Simulation summary

| crystal | space group | observed | method | remark | result |
|---|---|---|---|---|---|
| FePd2 | P63/mmc, no. 194 | - | r2SCAN | the magnetic order is undecided | maximum local magnetic moment 3.29 Bohr magnetons; saturation magnetic polarisation Js 1.04 T; magnitude of the spin polarisation P at the Fermi energy 57 %; energy gain of the FM state over the most stable alternative spin configuration 1 meV per magnetic atom |
| molybdenum tetrasulfide | I4/mcm, no. 140 | - | r2SCAN+rVV10 | - | maximum local magnetic moment 1.17 Bohr magnetons; saturation magnetic polarisation Js 0.00 T; energy gain of the FM state over the most stable alternative spin configuration -155 meV per magnetic atom |
| 4Hb-tantalum diselenide | - | - | r2SCAN+rVV10 | - | maximum local magnetic moment 0.32 Bohr magnetons; saturation magnetic polarisation Js 0.00 T; magnitude of the spin polarisation P at the Fermi energy 0.00 %; energy gain of the FM state over the most stable alternative spin configuration -20 meV per magnetic atom |
| CuPd6PtS8 | P-4, no. 81 | - | r2SCAN | - | maximum local magnetic moment 0.24 Bohr magnetons; saturation magnetic polarisation Js 0.00 T; magnitude of the spin polarisation P at the Fermi energy 0.00 %; energy gain of the FM state over the most stable alternative spin configuration -14 meV per magnetic atom |
| CsThIr4Ge4 | P4/mmm, no. 123 | - | r2SCAN | the magnetic order is undecided | maximum local magnetic moment 0.12 Bohr magnetons; saturation magnetic polarisation Js 0.04 T; magnitude of the spin polarisation P at the Fermi energy 22 % |
| CaCu5V2O12 | C2, no. 5 | - | r2SCAN | the magnetic order is undecided | maximum local magnetic moment 0.74 Bohr magnetons; saturation magnetic polarisation Js 0.03 T; magnitude of the spin polarisation P at the Fermi energy 13 %; energy gain of the FM state over the most stable alternative spin configuration -31 meV per magnetic atom |
| copper metavanadate | Pbcn, no. 60 | CuV2O6 (triclinic, P-1): ordered moment 0.72 μB (for Cu, 0 K, powder neutron diffraction with NMR extrapolation) | r2SCAN | - | maximum local magnetic moment 0.67 Bohr magnetons; saturation magnetic polarisation Js 0.00 T; energy gain of the FM state over the most stable alternative spin configuration -1 meV per magnetic atom |
| AlVO3 | R3c, no. 161 | - | r2SCAN | - | maximum local magnetic moment 1.54 Bohr magnetons; saturation magnetic polarisation Js 0.50 T; energy gain of the FM state over the most stable alternative spin configuration 11 meV per magnetic atom |
| MnGa3Nb12O35F | P1 | - | r2SCAN | the magnetic order is undecided | maximum local magnetic moment 4.07 Bohr magnetons; saturation magnetic polarisation Js 0.09 T; energy gain of the FM state over the most stable alternative spin configuration -1 meV per magnetic atom |
| Sr6Mn2TiGe3O18 | P3m1 | - | r2SCAN | - | maximum local magnetic moment 2.42 Bohr magnetons; saturation magnetic polarisation Js 0.00 T; energy gain of the FM state over the most stable alternative spin configuration -56 meV per magnetic atom |
| Ba6Cm2Mo3O18 | P-1, no. 2 | - | r2SCAN+U | the magnetic order is undecided | maximum local magnetic moment 6.25 Bohr magnetons; saturation magnetic polarisation Js 0.36 T; energy gain of the FM state over the most stable alternative spin configuration 0.0 meV per magnetic atom |
| MnCr3O6 | P21, no. 4 | - | r2SCAN+U | the magnetic order is undecided | maximum local magnetic moment 3.36 Bohr magnetons; saturation magnetic polarisation Js 0.12 T; energy gain of the FM state over the most stable alternative spin configuration -31 meV per magnetic atom |
| Pd29Tl7 | Pmm2, no. 25 | - | r2SCAN | the magnetic order is undecided | maximum local magnetic moment 0.12 Bohr magnetons; saturation magnetic polarisation Js 0.02 T; magnitude of the spin polarisation P at the Fermi energy 20 %; energy gain of the FM state over the most stable alternative spin configuration 1 meV per magnetic atom |
| Cu2Ir13O30 | Pm | - | r2SCAN | the magnetic order is undecided | maximum local magnetic moment 0.56 Bohr magnetons; saturation magnetic polarisation Js 0.03 T; magnitude of the spin polarisation P at the Fermi energy 0.00 %; energy gain of the FM state over the most stable alternative spin configuration -3 meV per magnetic atom |
| U4Zr5C9 | P-31m, no. 162 | - | r2SCAN | the magnetic order is undecided | maximum local magnetic moment 0.85 Bohr magnetons; saturation magnetic polarisation Js 0.05 T; magnitude of the spin polarisation P at the Fermi energy 4 %; energy gain of the FM state over the most stable alternative spin configuration -17 meV per magnetic atom |
| Ni5O6 | C2/m, no. 12 | - | HSE06 | - | maximum local magnetic moment 1.67 Bohr magnetons; saturation magnetic polarisation Js 0.00 T; energy gain of the FM state over the most stable alternative spin configuration -56 meV per magnetic atom |
| Mg2Cr8Pd9Pt4Cd | P4/mmm, no. 123 | - | r2SCANh | - | maximum local magnetic moment 3.49 Bohr magnetons; saturation magnetic polarisation Js 0.00 T; energy gain of the FM state over the most stable alternative spin configuration -290 meV per magnetic atom |
| LiMn6Si6 | P6/mmm, no. 191 | - | r2SCAN | - | maximum local magnetic moment 2.34 Bohr magnetons; saturation magnetic polarisation Js 0.93 T; magnitude of the spin polarisation P at the Fermi energy 30 %; energy gain of the FM state over the most stable alternative spin configuration 31 meV per magnetic atom |
| U2GeSe | C2/c, no. 15 | - | r2SCAN+D4 | - | maximum local magnetic moment 2.41 Bohr magnetons; saturation magnetic polarisation Js 0.00 T; magnitude of the spin polarisation P at the Fermi energy 0.00 %; energy gain of the FM state over the most stable alternative spin configuration -11 meV per magnetic atom |
| Fe9Co4Zn12 | I4/mmm, no. 139 | - | r2SCAN | - | maximum local magnetic moment 3.14 Bohr magnetons; saturation magnetic polarisation Js 1.21 T; magnitude of the spin polarisation P at the Fermi energy 52 %; energy gain of the FM state over the most stable alternative spin configuration 46 meV per magnetic atom |
| Ni7Te4 | Immm, no. 71 | - | r2SCAN | the magnetic order is undecided | maximum local magnetic moment 0.42 Bohr magnetons; saturation magnetic polarisation Js 0.00 T; magnitude of the spin polarisation P at the Fermi energy 0.00 % |
| BaLa2Mn2O7 | I4/mmm | - | r2SCAN | the magnetic order is undecided | maximum local magnetic moment 3.38 Bohr magnetons; saturation magnetic polarisation Js 0.58 T; magnitude of the spin polarisation P at the Fermi energy 100 %; energy gain of the FM state over the most stable alternative spin configuration 0.0 meV per magnetic atom |
| Tb4Zr2N5 | P-3m1 | - | r2SCAN | 4f moments left out | maximum local magnetic moment 0.09 Bohr magnetons; saturation magnetic polarisation Js 0.00 T; magnitude of the spin polarisation P at the Fermi energy 0.00 %; energy gain of the FM state over the most stable alternative spin configuration -10 meV per magnetic atom |
| Sr3Cu3Mn2O4Se3 | Pm | - | r2SCAN | - | maximum local magnetic moment 3.69 Bohr magnetons; saturation magnetic polarisation Js 0.00 T; magnitude of the spin polarisation P at the Fermi energy 10 %; energy gain of the FM state over the most stable alternative spin configuration -40 meV per magnetic atom |